[WC] ZrMnO4 (P2_1/c, no. 14), at 6 GPa: largest spin moment on one atom = 2.612 μB
[PBEsol+D3] O (P41212), at 4 GPa: largest spin moment on one atom = 0.997 μB
[PBEsol+SOC] Cs2NaSmCl6 (Fm-3m), at 6 GPa: largest spin moment on one atom = 4.948 μB, largest orbital moment on one atom, in size = 2.404 μB
[DFT (PBEsol)] ordered Ni2Sn0.5Si0.5O4 (F-43m, no. 216), spins tetrahedral: largest spin moment on one atom = 1.528 μB, energy relative to the parallel start = 15.73 meV per Ni atom
[mBEEF] Cu2FeGeSe4 (Pmn2_1, no. 31) (remark: not the ground state): largest spin moment on one atom = 3.303 μB
[DFT-LDA] UNCl (P4/nmm): largest spin moment on one atom = 1.807 μB
[DFT-LDA] CrAsS4 (C2/m, no. 12), started as C2/m (form 1): largest spin moment on one atom = 2.694 μB
[r2SCAN meta-GGA] Ca2V3O8 (C2/m, no. 12), +1.5% biaxial strain in the (001) plane: largest spin moment on one atom = 0.864 μB, energy relative to the unstrained cell = 1.726 meV/atom, mean in-plane stress, positive in tension = 0.587 GPa
[DFT (PBEsol)] Cd3Dy (I4/mmm, no. 139), -2.4% uniaxial strain along [110] (remark: doubtful: the cells may differ in a second way, such as a distortion that only some of them made, so their differences needn't come from the stated change): largest spin moment on one atom = 4.536 μB
[HSE06 hybrid DFT] Rb2MnBr4 (Fmmm, no. 69), +2% uniaxial strain along [001], other dimensions held: largest spin moment on one atom = 4.518 μB
[r2SCAN+rVV10] Cs2TlCrF6 (Fm-3m, no. 225): largest spin moment on one atom = 2.550 μB
[r2SCAN meta-GGA] In2Ga2ZnCuO8 (Pm, no. 6), +2% uniaxial strain along [010]: largest spin moment on one atom = 0.677 μB, energy relative to the unstrained cell = 1.353 meV/atom, uniaxial stress, positive in tension = 2.089 GPa
[MGGAC] CsCrTe2 (R3m, no. 160), at 0.5 GPa: largest spin moment on one atom = 3.292 μB
[WC] inverse Heusler Mn2CoAl (F-43m) (remark: doubtful): largest spin moment on one atom = 2.386 μB
[vdW-DF-cx] C6H6Cl6FeO9Ru2 (P-1, no. 2): largest spin moment on one atom = 3.525 μB
[mBEEF] SrRuFeO6 (P-31c, no. 163), -4.5% biaxial strain in the (0001) plane: largest spin moment on one atom = 2.374 μB
[LAK] MgNiO2 (P4/mmm, no. 123): largest spin moment on one atom = 1.724 μB
[DFT-LDA] MnCoCl3I (P1, no. 1) (remark: not the ground state): largest spin moment on one atom = 4.715 μB
[r2SCAN+rVV10] VTe2 (vanadium ditelluride) (P6_3mc, no. 186), at 2 GPa (remark: doubtful): largest spin moment on one atom = 1.550 μB
[HSE06 hybrid DFT] U3ReO12 (Im-3m, no. 229): largest spin moment on one atom = 0.294 μB
[HSE06 hybrid DFT] Au4MnNiGe2S8 (Amm2, no. 38): largest spin moment on one atom = 4.389 μB
[HISS] KCrF6 (R-3, no. 148), spins 120° spiral: largest spin moment on one atom = 0.855 μB, energy relative to the parallel start = 0.320 meV per Cr atom
[r2SCAN meta-GGA] CuSnF6 (I4/m, no. 87): largest spin moment on one atom = 0.823 μB
[LDA+U] TiMnO3 (R3c), at 5 GPa: largest spin moment on one atom = 4.544 μB [lab value: TiMnO3 (R3c) at ambient pressure: ordered moment 3.9 μB (for Mn, 2 K, neutron diffraction)]
[HSE06 hybrid DFT] Cr3GaTiSe8 (R3m), spins up-up-down: largest spin moment on one atom = 3.031 μB
[HSE06 hybrid DFT] ordered K0.5Rb0.5CdRuCl6 (C2, no. 5): largest spin moment on one atom = 0.879 μB
[rSCAN] V2Ti2O7 (Fd-3m, no. 227): largest spin moment on one atom = 1.934 μB
[MVS] Mg5VO6 (C2/m, no. 12): largest spin moment on one atom = 2.515 μB
[DFT (PBEsol)] NdNi4Cu (Cmmm, no. 65), -1.5% biaxial strain in the (001) plane: largest spin moment on one atom = 2.874 μB, mean in-plane stress, positive in tension = -4.582 GPa
[r2SCAN+SOC] beta-Mn2V2O7 (C2/m): largest spin moment on one atom = 4.479 μB, largest orbital moment on one atom, in size = 0.002 μB [lab value: Mn2V2O7 (alpha, triclinic, P-1): ordered moment 5.19 μB (single crystal, for Mn, 4 K, single-crystal neutron diffraction refinement)]
[mTASK] Ba2NiP2 (I4/mmm, no. 139): largest spin moment on one atom = 1.187 μB
[r2SCAN meta-GGA] CrCdO6I (P-31c, no. 163), spins alternating (0001) planes: largest spin moment on one atom = 2.804 μB, energy relative to the ferromagnetic start = -0.11 meV per Cr atom